Q: What does hybrid DFT (HSE06) give for the (010) surface of Mg3Zn3S5Se (Cm) (17.7 Å film)?
A: The calculated E_g (direct) is 3.678 eV.

Task: estimate the DFT (r2SCAN) result for Mg2Al2Se5 (P-3m1).
Answer: calculated E_g (direct) 1.891 eV

Task: estimate the hybrid DFT (HSE06) result for a (11-20) slab of Na2Li2SrP2 (sodium lithium strontium phosphide) (R-3m) (thickness t = 4.4 Å).
Answer: calculated E_g (direct) 1.147 eV

Task: estimate the DFT (r2SCAN) result for a (100) slab of Li2WO4(IV) (thickness t = 9.8 Å).
Answer: calculated E_g (direct) 4.236 eV

Q: What does HISS+SOC give for HfZr2S3Se3 (R3)?
A: The calculated E_g (direct) is 2.385 eV and the hole effective mass m_h* harmonically averaged over directions is 0.329 m_0.

Task: estimate the HSE06+D3(BJ) result for an atomically thin sheet of RhTeCl (C2/m) (1L).
Answer: calculated E_g (direct) 2.290 eV
In the lab, bulk RhTeCl (C2/m) shows a band gap of 0.7 eV (295 K, transmission EELS excitation onset).

Q: What does HISS give for the (11-20) surface of CdHg3Te4 (R3m) (11.5 Å film)?
A: The calculated E_g (direct) is 1.427 eV.

Task: estimate the DFT-PBEsol result for a (11-20) slab of ordered Mg0.4Cd0.6S0.6Se0.4 (R3m) (thickness t = 4.1 Å).
Answer: calculated E_g (direct) 2.393 eV

Task: estimate the hybrid DFT (HSE06) result for a (010) slab of SrWO4 (strontium tungsten oxide) (Cmc21) (thickness t = 14.5 Å).
Answer: calculated E_g (direct) 3.965 eV

Q: What does DFT (r2SCAN) give for a (100) slab of Ba2HgPSb (P21/m) (thickness t = 7.6 Å)?
A: The calculated E_g (direct) is 0.708 eV.

Q: What does rev-vdW-DF2 give for ordered Ba0.5Sr0.5Te (P4/mmm)?
A: The calculated E_g (direct) is 1.622 eV.

Q: What does hybrid DFT (HSE06) give for a (100) slab of CsTiSeS2 (P-1) (thickness t = 10.8 Å)?
A: The calculated E_g (direct) is 1.957 eV.